Relaxed structures from a DFT study of Ni on Si's site in Si (Fd-3m)

They can include metastable forms and reference structures, such as a clean host or a free molecule. Learned potentials proposed many of the starting structures, and made any amorphous part.

A periodic cell (NiSi53, charge -2, net moment 2 μB), relaxed in HSE06:
54
Lattice="8.1665 -8.1665 0 8.1665 0 8.1665 0 -8.1665 8.1665" pbc="T T T"
Si 7.587 -6.236 1.917
Si 1.932 -0.576 1.916
Si 4.764 -3.401 2.026
Si 8.883 -10.169 3.36
Si 6.16 -7.449 3.36
Si 3.411 -4.756 3.417
Si 7.486 -8.844 4.728
Si 4.775 -6.144 4.75
Si 10.208 -6.124 4.729
Si 2.022 -3.391 4.748
Si 7.505 -3.41 4.754
Si 4.757 -0.661 4.752
Si 6.133 -10.2 6.119
Si 11.575 -10.215 6.116
Si 8.848 -7.486 6.113
Si 6.117 -4.758 6.119
Si 8.899 -12.935 6.158
Si 3.399 -7.434 6.158
Si 7.489 -11.576 7.477
Si 4.758 -8.844 7.476
Si 10.211 -8.849 7.478
Si 7.484 -6.123 7.475
Si 12.938 -6.126 7.478
Si 4.764 -3.4 7.492
Si 10.207 -3.396 7.477
Si 2.052 -6.119 7.574
Si 7.491 -0.671 7.603
Ni 8.857 -15.64 8.7
Si 11.589 -12.912 8.835
Si 14.276 -10.225 8.838
Si 6.15 -12.955 8.862
Si 3.376 -10.182 8.861
Si 8.849 -10.212 8.856
Si 6.12 -7.483 8.855
Si 11.572 -7.486 8.855
Si 8.845 -4.761 8.853
Si 10.215 -11.577 10.214
Si 12.939 -8.85 10.213
Si 7.485 -8.847 10.215
Si 4.754 -6.12 10.215
Si 10.208 -6.123 10.216
Si 7.483 -3.394 10.215
Si 11.531 -15.689 11.528
Si 8.812 -12.968 11.526
Si 14.307 -12.946 11.589
Si 6.119 -10.215 11.583
Si 11.554 -10.191 11.588
Si 8.847 -7.487 11.595
Si 12.93 -11.569 12.924
Si 10.203 -8.838 12.978
Si 7.495 -6.131 12.978
Si 14.303 -15.7 14.332
Si 11.562 -12.938 14.287
Si 8.799 -10.195 14.333

A periodic cell (NiSi53, charge +1, net moment 1 μB), relaxed in DD-RSH-CAM with forces of up to 0.15 eV/Å left:
54
Lattice="8.1665 -8.1665 0 8.1665 0 8.1665 0 -8.1665 8.1665" pbc="T T T"
Si 7.362 -6.023 2.113
Si 4.766 -3.4 2.069
Si 2.213 -0.868 2.191
Si 8.816 -10.247 3.408
Si 6.093 -7.496 3.394
Si 3.387 -4.778 3.392
Si 7.487 -8.835 4.746
Si 10.199 -6.128 4.743
Si 4.751 -6.123 4.771
Si 2.049 -3.429 4.785
Si 7.486 -3.385 4.771
Si 4.789 -0.687 4.784
Si 8.86 -12.952 6.146
Si 6.126 -10.204 6.097
Si 11.567 -10.205 6.121
Si 3.381 -7.453 6.136
Si 8.845 -7.484 6.107
Si 6.121 -4.757 6.112
Si 7.506 -11.545 7.46
Si 4.788 -8.815 7.451
Si 10.203 -8.839 7.467
Si 2.034 -6.134 7.533
Si 7.486 -6.121 7.46
Si 12.905 -6.135 7.463
Si 4.764 -3.401 7.481
Si 10.187 -3.425 7.457
Si 7.47 -0.685 7.527
Si 6.103 -12.904 8.767
Si 11.567 -12.924 8.809
Si 3.428 -10.224 8.751
Si 8.853 -10.197 8.84
Si 14.278 -10.212 8.826
Si 6.136 -7.475 8.837
Si 11.558 -7.489 8.841
Si 8.838 -4.771 8.837
Ni 8.888 -15.688 8.992
Si 10.223 -11.557 10.18
Si 12.915 -8.855 10.188
Si 7.5 -8.829 10.189
Si 4.776 -6.104 10.174
Si 10.195 -6.131 10.191
Si 7.47 -3.416 10.182
Si 8.864 -12.909 11.547
Si 11.604 -15.623 11.561
Si 14.294 -12.936 11.57
Si 6.146 -10.186 11.556
Si 11.555 -10.197 11.567
Si 8.847 -7.481 11.573
Si 12.926 -11.563 12.906
Si 10.209 -8.829 12.936
Si 7.496 -6.121 12.935
Si 14.314 -15.644 14.307
Si 11.565 -12.931 14.26
Si 8.845 -10.179 14.302

A periodic cell (NiSi53), relaxed in DD-RSH-CAM:
54
Lattice="8.1665 -8.1665 0 8.1665 0 8.1665 0 -8.1665 8.1665" pbc="T T T"
Si 7.584 -6.244 1.899
Si 1.934 -0.569 1.896
Si 4.766 -3.399 2.032
Si 8.847 -10.173 3.334
Si 6.151 -7.487 3.337
Si 3.406 -4.759 3.393
Si 7.489 -8.843 4.725
Si 4.783 -6.125 4.733
Si 10.207 -6.127 4.729
Si 2.039 -3.388 4.736
Si 7.488 -3.409 4.745
Si 4.751 -0.679 4.741
Si 6.14 -10.197 6.11
Si 11.56 -10.201 6.108
Si 8.847 -7.486 6.104
Si 6.133 -4.771 6.109
Si 8.903 -12.935 6.18
Si 3.411 -7.427 6.173
Si 4.76 -3.406 7.443
Si 7.506 -11.551 7.472
Si 4.788 -8.828 7.469
Si 10.204 -8.842 7.472
Si 7.492 -6.128 7.472
Si 12.907 -6.137 7.474
Si 10.195 -3.419 7.477
Si 2.126 -6.061 7.656
Si 7.4 -0.746 7.695
Ni 8.846 -15.65 8.584
Si 6.15 -12.955 8.789
Si 3.382 -10.178 8.788
Si 11.649 -12.853 8.883
Si 14.2 -10.298 8.893
Si 8.856 -10.197 8.858
Si 6.138 -7.477 8.857
Si 11.556 -7.493 8.858
Si 8.839 -4.773 8.858
Si 10.229 -11.539 10.221
Si 12.893 -8.868 10.225
Si 7.498 -8.835 10.215
Si 4.799 -6.103 10.222
Si 10.199 -6.132 10.217
Si 7.467 -3.435 10.226
Si 11.541 -15.647 11.503
Si 8.852 -12.966 11.5
Si 14.319 -12.958 11.639
Si 6.126 -10.207 11.561
Si 11.538 -10.184 11.639
Si 8.848 -7.486 11.609
Si 12.931 -11.568 12.941
Si 10.19 -8.816 13.015
Si 7.514 -6.147 13.014
Si 11.555 -12.94 14.277
Si 14.296 -15.696 14.35
Si 8.806 -10.19 14.358

A periodic cell (NiSi53), relaxed in DD-RSH-CAM:
54
Lattice="8.1665 -8.1665 0 8.1665 0 8.1665 0 -8.1665 8.1665" pbc="T T T"
Si 7.47 -6.134 2.047
Si 4.765 -3.401 2.028
Si 2.034 -0.696 2.048
Si 8.84 -10.209 3.391
Si 6.124 -7.489 3.391
Si 3.402 -4.764 3.389
Si 7.486 -8.847 4.747
Si 4.772 -6.12 4.745
Si 10.205 -6.129 4.747
Si 2.046 -3.396 4.747
Si 7.484 -3.401 4.752
Si 4.762 -0.682 4.75
Si 8.885 -12.919 6.132
Si 6.132 -10.201 6.127
Si 11.563 -10.199 6.123
Si 8.844 -7.487 6.115
Si 3.418 -7.445 6.13
Si 6.133 -4.77 6.122
Si 7.505 -11.562 7.474
Si 4.772 -8.828 7.473
Si 10.201 -8.841 7.48
Si 7.492 -6.13 7.48
Si 12.92 -6.137 7.478
Si 2.162 -6.01 7.48
Si 4.765 -3.402 7.465
Si 10.195 -3.413 7.479
Si 7.384 -0.777 7.526
Ni 8.871 -15.628 8.66
Si 6.135 -12.939 8.815
Si 3.394 -10.197 8.814
Si 11.619 -12.881 8.864
Si 14.238 -10.259 8.871
Si 8.848 -10.201 8.854
Si 6.132 -7.484 8.854
Si 11.563 -7.491 8.854
Si 8.842 -4.771 8.856
Si 10.216 -11.554 10.208
Si 12.914 -8.856 10.214
Si 7.499 -8.834 10.21
Si 4.778 -6.118 10.207
Si 10.2 -6.135 10.208
Si 7.475 -3.419 10.213
Si 11.561 -15.649 11.549
Si 8.852 -12.939 11.548
Si 14.296 -12.941 11.6
Si 6.128 -10.204 11.557
Si 11.559 -10.203 11.601
Si 8.848 -7.484 11.598
Si 12.93 -11.57 12.943
Si 10.206 -8.834 12.965
Si 7.495 -6.129 12.966
Si 14.289 -15.678 14.313
Si 11.559 -12.94 14.292
Si 8.826 -10.205 14.314

A periodic cell (NiSi53, charge -1, net moment 1 μB), relaxed in DD-RSH-CAM:
54
Lattice="8.1665 -8.1665 0 8.1665 0 8.1665 0 -8.1665 8.1665" pbc="T T T"
Si 4.763 -3.403 2.011
Si 7.548 -6.188 2.071
Si 1.979 -0.615 2.07
Si 8.851 -10.194 3.404
Si 6.136 -7.481 3.404
Si 3.407 -4.76 3.394
Si 4.771 -6.132 4.747
Si 2.034 -3.396 4.746
Si 7.493 -3.409 4.748
Si 4.757 -0.673 4.748
Si 7.48 -8.851 4.77
Si 10.217 -6.116 4.773
Si 8.886 -12.921 6.12
Si 6.122 -10.211 6.144
Si 11.57 -10.211 6.122
Si 8.848 -7.486 6.131
Si 3.412 -7.446 6.119
Si 6.121 -4.762 6.123
Si 7.501 -11.58 7.482
Si 4.754 -8.831 7.481
Si 10.211 -8.848 7.486
Si 2.111 -6.059 7.458
Si 7.484 -6.122 7.485
Si 12.944 -6.139 7.482
Si 4.764 -3.402 7.491
Si 10.194 -3.388 7.483
Si 7.428 -0.734 7.474
Ni 8.854 -15.644 8.679
Si 6.173 -12.977 8.85
Si 11.588 -12.913 8.827
Si 3.356 -10.158 8.85
Si 14.275 -10.223 8.826
Si 8.856 -10.216 8.857
Si 6.116 -7.477 8.857
Si 11.578 -7.492 8.857
Si 8.839 -4.755 8.857
Si 10.222 -11.581 10.208
Si 12.944 -8.856 10.207
Si 7.487 -8.846 10.199
Si 4.752 -6.113 10.209
Si 10.207 -6.126 10.2
Si 7.476 -3.388 10.207
Si 11.558 -15.655 11.572
Si 8.846 -12.943 11.571
Si 14.302 -12.938 11.581
Si 6.119 -10.213 11.559
Si 11.561 -10.197 11.581
Si 8.846 -7.487 11.575
Si 12.931 -11.568 12.929
Si 10.202 -8.839 12.951
Si 7.493 -6.132 12.95
Si 14.284 -15.692 14.287
Si 11.574 -12.924 14.313
Si 8.807 -10.214 14.288

A periodic cell (NiSi53, charge -2), relaxed in DD-RSH-CAM with forces of up to 0.15 eV/Å left:
54
Lattice="8.1665 -8.1665 0 8.1665 0 8.1665 0 -8.1665 8.1665" pbc="T T T"
Si 7.684 -6.338 2.039
Si 4.761 -3.405 1.99
Si 1.851 -0.457 2.033
Si 8.865 -10.16 3.4
Si 6.153 -7.475 3.408
Si 3.413 -4.752 3.395
Si 4.768 -6.13 4.746
Si 2.031 -3.397 4.742
Si 7.489 -3.41 4.741
Si 4.757 -0.68 4.739
Si 7.469 -8.862 4.786
Si 10.231 -6.1 4.791
Si 8.904 -12.951 6.128
Si 11.577 -10.222 6.118
Si 8.851 -7.486 6.135
Si 3.392 -7.435 6.121
Si 6.111 -4.752 6.122
Si 6.115 -10.225 6.162
Si 7.504 -11.609 7.481
Si 10.218 -8.856 7.488
Si 4.734 -8.83 7.477
Si 1.996 -6.192 7.538
Si 7.48 -6.116 7.484
Si 12.967 -6.14 7.479
Si 4.761 -3.401 7.506
Si 10.192 -3.358 7.481
Si 7.525 -0.621 7.522
Ni 8.837 -15.655 8.744
Si 11.551 -12.956 8.785
Si 14.313 -10.183 8.783
Si 6.227 -13.035 8.874
Si 8.856 -10.232 8.857
Si 3.304 -10.1 8.872
Si 6.106 -7.476 8.856
Si 11.588 -7.491 8.855
Si 8.839 -4.74 8.853
Si 10.224 -11.61 10.203
Si 7.484 -8.85 10.194
Si 12.968 -8.857 10.201
Si 4.733 -6.108 10.207
Si 10.21 -6.118 10.196
Si 7.481 -3.354 10.202
Si 11.542 -15.656 11.577
Si 8.837 -12.969 11.569
Si 14.305 -12.928 11.559
Si 6.113 -10.224 11.553
Si 11.565 -10.202 11.559
Si 8.847 -7.486 11.569
Si 12.933 -11.567 12.92
Si 10.209 -8.846 12.94
Si 7.489 -6.122 12.939
Si 14.297 -15.702 14.277
Si 11.586 -12.909 14.333
Si 8.792 -10.193 14.285

A periodic cell (NiSi53, charge -2, net moment 2 μB), relaxed in DD-RSH-CAM:
54
Lattice="8.1665 -8.1665 0 8.1665 0 8.1665 0 -8.1665 8.1665" pbc="T T T"
Si 7.53 -6.166 1.987
Si 4.764 -3.402 2.021
Si 1.997 -0.638 1.987
Si 8.891 -10.186 3.381
Si 6.15 -7.439 3.383
Si 3.408 -4.757 3.42
Si 7.493 -8.84 4.727
Si 10.206 -6.131 4.731
Si 4.77 -6.146 4.756
Si 2.02 -3.394 4.758
Si 7.508 -3.409 4.756
Si 4.755 -0.657 4.758
Si 8.887 -12.927 6.136
Si 6.14 -10.193 6.125
Si 11.575 -10.214 6.129
Si 8.845 -7.484 6.118
Si 3.405 -7.445 6.137
Si 6.119 -4.76 6.126
Si 7.485 -11.581 7.479
Si 4.75 -8.848 7.479
Si 10.208 -8.843 7.48
Si 2.094 -6.072 7.478
Si 7.486 -6.123 7.485
Si 12.944 -6.122 7.477
Si 4.765 -3.405 7.507
Si 10.21 -3.389 7.479
Si 7.444 -0.724 7.488
Ni 8.853 -15.645 8.723
Si 11.58 -12.918 8.841
Si 14.28 -10.216 8.836
Si 6.139 -12.945 8.88
Si 3.387 -10.194 8.882
Si 8.843 -10.208 8.851
Si 6.122 -7.492 8.852
Si 11.575 -7.482 8.851
Si 8.852 -4.76 8.854
Si 10.2 -11.58 10.212
Si 7.487 -8.846 10.22
Si 12.948 -8.837 10.212
Si 4.752 -6.132 10.211
Si 10.21 -6.126 10.218
Si 7.492 -3.387 10.209
Si 11.546 -15.695 11.549
Si 8.807 -12.954 11.552
Si 14.298 -12.935 11.571
Si 6.117 -10.213 11.587
Si 11.566 -10.201 11.571
Si 8.848 -7.485 11.598
Si 12.934 -11.566 12.931
Si 10.212 -8.849 12.958
Si 7.482 -6.122 12.959
Si 14.29 -15.695 14.306
Si 11.559 -12.94 14.29
Si 8.807 -10.21 14.304

A periodic cell (NiSi53, charge +1, atomic moments summing to 0.6 μB), relaxed in r2SCAN:
54
Lattice="8.1665 -8.1665 0 8.1665 0 8.1665 0 -8.1665 8.1665" pbc="T T T"
Si 7.501 -6.159 1.982
Si 2.013 -0.66 1.985
Si 4.764 -3.402 2.064
Si 8.831 -10.203 3.373
Si 6.125 -7.498 3.374
Si 3.398 -4.769 3.404
Si 7.491 -8.839 4.746
Si 10.203 -6.132 4.746
Si 4.764 -6.118 4.765
Si 2.049 -3.403 4.766
Si 7.477 -3.399 4.768
Si 4.765 -0.688 4.768
Si 6.131 -10.2 6.103
Si 11.569 -10.207 6.124
Si 3.392 -7.485 6.148
Si 8.847 -7.486 6.115
Si 6.125 -4.764 6.121
Si 8.847 -12.942 6.152
Si 7.493 -11.547 7.474
Si 4.786 -8.838 7.475
Si 10.207 -8.844 7.475
Si 7.488 -6.125 7.473
Si 12.907 -6.127 7.476
Si 4.766 -3.402 7.475
Si 10.205 -3.424 7.479
Si 2.044 -6.131 7.578
Si 7.487 -0.673 7.596
Ni 8.853 -15.647 8.813
Si 6.124 -12.926 8.795
Si 11.587 -12.911 8.85
Si 3.408 -10.208 8.796
Si 8.851 -10.198 8.846
Si 6.138 -7.483 8.847
Si 11.559 -7.488 8.848
Si 8.844 -4.774 8.847
Si 14.27 -10.227 8.858
Si 10.218 -11.552 10.199
Si 12.913 -8.853 10.203
Si 7.493 -8.842 10.207
Si 4.78 -6.115 10.196
Si 10.204 -6.128 10.208
Si 7.48 -3.418 10.201
Si 11.565 -15.634 11.534
Si 8.867 -12.939 11.532
Si 14.297 -12.936 11.58
Si 6.132 -10.2 11.569
Si 11.566 -10.205 11.584
Si 8.846 -7.483 11.577
Si 12.934 -11.57 12.926
Si 10.206 -8.835 12.942
Si 7.495 -6.127 12.946
Si 14.307 -15.642 14.32
Si 11.563 -12.934 14.267
Si 8.863 -10.187 14.32
